DFT results

KCd2InSe4 (I-42m), +2% biaxial strain in the (001) plane by DSH → theoretical minimum direct band gap 1.766 eV
monoclinic NSe (C2/c), at 1 gigapascals by HSE06+D3(BJ) → theoretical minimum direct band gap 2.815 eV
KLiSe (P-6m2) by TASK → theoretical minimum direct band gap 4.670 eV
tetragonal Sc3InN4 (I4/mmm) by r²SCAN0 → theoretical minimum direct band gap 2.791 eV
Cd2HgZn3Se6 (P3m1) by revPBE0 → theoretical minimum direct band gap 1.932 eV
rhombohedral Li4SrAs2 (R-3m) by GGA-PBEsol → theoretical minimum direct band gap 1.452 eV
monoclinic PtSnSeS2 (C2/m), biaxial ε∥ = -1.5%, (010) plane by r²SCAN → theoretical minimum direct band gap 1.393 eV
CsAuF6 (R-3m), -0.5% biaxial strain in the (0001) plane by HSE → theoretical minimum direct band gap 4.745 eV
Cs2NaIrO6 (Fm-3m) by PBEsol0 → theoretical minimum direct band gap 2.190 eV
tetragonal CdGa2SnAs4 (I-42m) by TASK → theoretical minimum direct band gap 0.720 eV
monoclinic Au4H4SeS3 (Cm), -2.4% (100) biaxial strain, out-of-plane dimension fixed by HSE06+D3(BJ) → theoretical minimum direct band gap 2.059 eV
1T-HfS2 (P-3m1), +3.6% shear strain between [1-100] and [11-20] by DFT-LDA → theoretical minimum direct band gap 1.630 eV
orthorhombic InGa4N5 (Imm2) by HSE → theoretical minimum direct band gap 2.171 eV; vs experiment: InGa4N5 (alloy, P63mc): band gap 2.66 eV (film, 45 nm, band-edge photoluminescence peak)
rhombohedral Na2TaBiO6 (R3), at 4 gigapascals by HSEsol → theoretical minimum direct band gap 3.295 eV
YAgSe2 (C2/m) by HSE → theoretical minimum direct band gap 2.640 eV
rhombohedral RbBrF2 (R-3m) by GGA-PBEsol → theoretical minimum direct band gap 2.906 eV